Calculated properties

r2SCAN+rVV10 predicts that the (010) surface of TlNi3O6 (C2/m) (d_slab = 8.4 Å) has an electron affinity χ of 5.44 eV. r2SCAN+D3(BJ) predicts that Nb2WSe6 (C2/m) has a lattice parameter a of 16.30 angstrom, a unit-cell edge length b of 3.437 angstrom, a cell parameter along the c axis of 7.495 angstrom, a crystal density of 7.145 g/cc, an average nearest-neighbor distance of 2.538 angstrom and a conventional unit cell angle β of 111.0 °. PET-MAD-S 1.6 (machine-learned potential) predicts that SrCaMg2Hg4Al4 (C2/m) has an atomic volume of 22.4 A^3/atom. HSE06 hybrid DFT predicts that the (11-20) surface of ScBN2 (P3m1) (d_slab = 4.6 Å) has a surface energy of -0.39 J/m^2. DFT (PBEsol) gives the (11-20) surface of calcium tin oxide (R-3) (d_slab = 8.3 Å) an ionization energy of 6.34 eV. Experiment gives CaSnO3 (Pnma) an ionisation energy of 8.305 eV (film, 12 nm, in situ UPS). r2SCAN meta-GGA gives the (11-20) surface of dipotassium ditelluride (P6_3/mmc) (d_slab = 5.6 Å) an ionization energy of 3.40 eV. DFT-LDA predicts that the (010) surface of Y3RhNi (P2_1/m) (d_slab = 7.9 Å) (remark: doubtful: it includes the strain energy of another functional's geometry) has a surface energy of 1.53 J/m^2. HSEsol predicts that a (110) slab of Ti3W2Zn (around 9 angstroms thick, outermost titanium swapped out for hafnium) has a density of states N(E) averaged over approximately E_F ± 0.2 eV of 0.721 states/eV per atom. MACE-MPA-0+D3(BJ) (machine-learned potential) predicts that neutral antisite arsenic on the gallium sublattice (As_Ga) (next to 1 As and 3 P) in In5Ga2P6As (R3m) (pure-element reservoirs, 42-atom supercell) has an energy of formation of 1.66 eV. HSEsol predicts that Pd3Sn (I4/mmm) has a density of states N(E) averaged over approximately E_F ± 0.2 eV of 0.266 states/eV per atom and a ⟨v_F⟩ of 10.39 10⁵ m/s. rev-vdW-DF2 gives the (100) surface of HfAgGe2 (P4/nmm) (7.7 Å film) a density of states N(E) averaged over approximately E_F ± 0.2 eV of 0.567 states/eV per atom. r2SCAN+rVV10 gives a 2D slab of ordered Sn0.5Ge0.5Se (P2_1/c) (2 layers thick) an average nearest-neighbor distance of 2.593 angstrom, a thickness t measured between outermost atomic centres of 8.625 angstrom and a mean interlayer spacing ⟨d⟩ of 5.604 angstrom.